Simulation summary

Formula	Symmetry	Case	Theory	Remark	Calculated band gap [eV]	measured
RuNiAgAl2	I4mm	-	PBE	-	0.00	-
TaZr2TiO8	C2/m	-	PBE	-	0.00	-
CsAu4Se3	P4/mmm	-	RPBE	-	0.00	-
GaAlSb2	Cm	-	HSE06@PBE	-	1.15	-
TiPdSi4	Amm2	-	LDA	-	0.00	-
ordered Sn0.25Si0.75O2	Cmmm	ε_[100] = -1.2%, uniaxial	HSE06@PBE	-	5.45	-
Na3VO4	I-42m	biaxially strained by +2.4% in the (001) plane, cell otherwise fixed	r²SCAN0	-	6.52	-
InGaP2	P3m1	-1.2% biaxial strain in the (0001) plane	GW (G0W0@LDA)	-	1.39	unstrained InGaP2 (alloy, F-43m): band gap 1.9 eV (295 K)
NbV	Cmmm	+2.25% shear strain between [100] and [001]	r2SCAN	-	0.00	-
AlB2N3	Cmc21	under +1.2% shear between [010] and [001]	HSE06+D3(BJ)	-	5.53	-
c-BP	-	ε_[111] = +1.5%, uniaxial	HSE06@PBE	-	1.96	unstrained BP (zincblende, F-43m): band gap 2.1 eV (300 K)
Sn2CGe	P-4m2	at p = 3 GPa	r2SCAN	-	0.00	-
face-centered cubic Ag	-	ε_[001] = +2%, uniaxial	PBE	-	0.00	unstrained Ag (Fm-3m): band gap 0 eV (a metal, no gap)
cubic ZrO2	Fm-3m	-	LDA	-	3.35	band gap 5.8 eV (cubic fluorite, indirect)
W2Co3Ag	R-3m	-	optB88-vdW	-	0.00	-
IrNi3Si8	R-3m	biaxially strained by +2.4% in the (0001) plane, cell otherwise fixed	PBE	-	0.00	-
CuGaW2O8	P2	-	PBE	-	0.49	-
B4 MgO	-	under +3% shear between [11-20] and [1-100]	mBJ	-	5.70	unstrained MgO (rock salt, Fm-3m): band gap 7.7 eV
Ga2AlN3	I-4m2	under +3% shear between [100] and [001]	HSE06@PBE	-	3.68	Ga2AlN3 (alloy, P63mc): band gap 4.09 eV (film, photoluminescence peak)
Sr2HfZrO6	Fm-3m	at p = 5 GPa	HSE03	-	4.88	-
hexagonal InN	-	-	r²SCANh	-	0.68	band gap 0.69 eV
TaSiC2	P-4m2	-	LDA	-	0.00	-
ordered Mg0.5Hg0.5Se	R3m	at the lattice parameters of MgHgS2	PBEsol	-	0.45	-
Ga6TeSe2S3	-	sheet, uniaxially strained by +1.6% along a shortest lattice vector	PBEsol	-	1.76	-
RbO3Cl	R3m	-	PBE0	-	7.77	-
half-Heusler ScNiBi	-	-	GW (G0W0@PBE)	-	0.50	-
NaAgClBr	R3m	+1% (0001) biaxial strain	PBE	-	2.20	-
Sn2GeSe3	P-3m1	-	HSE06@PBE	doubtful: the step to a band edge, which was taken from another method's bands, may not hold here	0.00	-
SnO2	I-42d	-	revPBE	-	2.50	SnO2 (P42/mnm): band gap 3.6 eV (n-type)
NbSe2	-	sheet, uniaxial Δa/a0 = +3% at fixed transverse dimensions, with a the shortest lattice vector	GFN1-xTB (tight binding)	-	0.00	-
Be3MnAu3Hg	R3	-	r2SCAN	-	0.00	-
Rb3GaO3	C2/m	on the lattice of K3GaO3	HSE06@PBE	-	4.70	-